Formula  Space group  Case  Functional  Remark  Result  measured
orthorhombic LaLuO3  -  (001) slab, 5.8 Å film  DFT-PBE  -  ionization energy 5.2 eV  -
In4PSb3  P-43m  -  DFT (LDA)  doubtful  speed of sound (shear waves, polycrystal) 1.885 km s⁻¹; Debye temperature from elastic wave velocities 199.5 K  -
Ge2Si4W3  C2/m  (010) slab, 4.6 Å film  PW91  -  density of electronic states g(E) within roughly 0.2 eV on either side of the Fermi level 0.753 states/eV per atom  -
O4TaY  P2/c  -  PBE0@PBE  -  calculated bandgap energy 6.7 eV  optical gap = 5.1 eV (at an unstated temperature, from absorption and luminescence, on a powder)
BeCuIrLi  F-43m  -  SevenNet-l3i5 (machine-learned potential)  -  ΔEf -0.2 eV per atom  -
NiPtSi2Ti2  Pmc21  -  DFT-PBE  -  ΔEf -0.9 eV per atom  -
CCaFKO3  P-6m2  (11-20) slab, 7.7 Å film  DFT-PBE  -  E_surf 0.4 J m⁻²  -
B2C2Y  P4/mbm  substitutional La impurity at the Y site (La_Y), 1 in 8  DFT-PBEsol  -  energy of substitution 0.4 eV  -
inverse Heusler AlCoMn2  -  (110) slab, 8.0 Å film  SCAN  -  net spin moment 2.0 μ_B/atom  -
As2In3P  Imm2  (010) slab, 12.8 Å film  PET-OMat-S (machine-learned potential)  -  E_surf 0.5 J m⁻²  -
Cd5S3Te2  I-4m2  -  DFT-PBE  -  lowest zone-centre optic mode frequency (negative when imaginary) 25.49 cm^-1  -
InN2Sc  -  (11-20) slab, about 7 Å thick, with Ga for the outermost Sc  DFT-PBE  -  average nearest-neighbour interatomic distance 1.989 Å; geometric thickness (center to center of the outermost atoms) 5.343 Å; first-neighbor distance from a substitutional site to the film's host atoms 1.868 Å  -